formula  space group  system  theory  remark  highest Γ-point phonon frequency [cm-1]  expt.
Mg2TiSiO6  R3  +3% uniaxial strain along [0001], other dimensions held  rigid-ion Morse (force field)  without LO-TO splitting  830  -
W4AlC3  P63/mmc  -  MACE-MPA-0 (machine-learned potential)  without LO-TO splitting  537  -
hexagonal close-packed Ti  -  +1.5% uniaxial strain along [1-100], other dimensions held  PBE  without LO-TO splitting  173  -
PtMg2  Fm-3m  on the lattice of PtIn2  PBEsol  without LO-TO splitting  239  -
NbP  P-6m2  on the lattice of MoP  SevenNet-0 (machine-learned potential)  without LO-TO splitting  375  unstrained NbP (I41md): highest zone-centre phonon = 391 cm⁻¹ (single crystal, Raman at room temperature)
LaAgOSe  P3m1  on the lattice of LaAgOTe  PBE  without LO-TO splitting  268  -
YScIn2N4  R-3m  -3% uniaxial strain along [11-20]  r2SCAN  without LO-TO splitting  613  -
Mn₅Ga₃  P6₃/mcm, #193  -  PET-OMat-S (machine-learned potential)  without LO-TO splitting  316  -
PbSe  Fm3̄m, #225  on the lattice of PbS  LDA  without LO-TO splitting  107  unstrained PbSe (NaCl type, Fm-3m): zone-centre TO phonon = 44 cm⁻¹ (77 K)
Al₄Te₂SeS  P3m1, #156  at 4 GPa  r2SCAN+D4  without LO-TO splitting  485  -
InAlAsSb  Pmm2, #25  +0.5% biaxial strain in the (001) plane  PBE  without LO-TO splitting  314  -
WSn₂  P6₂22, #180  -  PBE  without LO-TO splitting  205  -